| Formula | Space group | System | observed | Method | Remark | Result |
|---|---|---|---|---|---|---|
| In7P2As4Sb | R3m | at 6 GPa | - | r²SCAN | - | volume 26.3 Å³/atom |
| trigonal Hf3B2N | P-3m1, trigonal | lattice fixed to that of Hf3C2N | - | r²SCAN | - | density of states within about 0.2 eV of the Fermi level 0.221 states/eV per atom |
| 33R-SiC | - | -1.2% (10-10) biaxial strain | unstrained SiC (33R, R3m): band gap 3.0 eV | HSE | - | calculated band gap 2.83 eV |
| TaV3Cu2 | P-1 | - | - | r²SCAN | - | density 9.397 g/cm³; mean distance to the nearest neighbour 2.534 Å; lattice constant a 5.129 Å; lattice constant b 5.160 Å; lattice constant c 6.588 Å |
| orthorhombic RbHg2ScTe4 | I222, orthorhombic | - | - | GGA-PBEsol | - | bulk modulus 14 GPa |
| trigonal Hf3S2Se2Te2 | P3m1, trigonal | sheared by +3.6% between the [1-100] and [0001] axes | - | v2-sregTM | - | density of states within about 0.2 eV of the Fermi level 0.197 states/eV per atom |
| Ag2S3 | R-3m | - | - | DFT-LDA | - | volume 16.9 Å³/atom |
| Nb2V2C3 | C2/m | - | - | MACE-MPA-0 (machine-learned potential) | - | formation energy -0.59 eV/atom |
| rhombohedral Ni2CoGaO6 | R3, rhombohedral | biaxially strained by +3% in the (0001) plane, cell otherwise fixed | - | r²SCAN | - | mean distance to the nearest neighbour 1.933 Å; shortest distance from Ni to its first shell of neighbours 1.909 Å; longest distance from Ni to its first shell of neighbours 2.109 Å |
| rocksalt GaN | Fm-3m, cubic | - | GaN (P63mc): volume 11.52 Å³/atom (diffraction) | HSEsol+SOC | - | volume 9.1 Å³/atom |
| orthorhombic Ba2InP2 | Cmc21, orthorhombic | +0.5% (001) biaxial strain | - | GGA-PBEsol | - | volume 30.9 Å³/atom |
| CeNiMg | P-62m | - | - | r²SCAN+rVV10 | - | density of states within about 0.2 eV of the Fermi level 1.421 states/eV per atom |
| Sb2STe2 | P2/m | +2% uniaxial strain along [010], other dimensions held | - | r²SCAN+D3(BJ) | - | calculated smallest direct gap 0.342 eV |
| rhombohedral Sc2In2AlN5 | R3m, rhombohedral | ordering with R3m symmetry, 12% of pairs unlike | - | r²SCAN | - | hole mass (harmonic mean over directions) 0.630 m_e; energy relative to the R-3m order with 0% unlike pairs 5.544 meV/atom |
| Sc4CoCu3 | P4/mmm | -3.6% biaxial strain in the (001) plane | - | DFT-LDA | - | density of states within about 0.2 eV of the Fermi level 0.771 states/eV per atom; spin polarisation near the Fermi level 1.36 %; mean in-plane stress, positive in tension -4.907 GPa |
| Sb4S3Se3 | - | free-standing 2D crystal, biaxial in-plane strain ε = +4% | - | HSE06@PBE | doubtful | electron affinity 4.69 eV |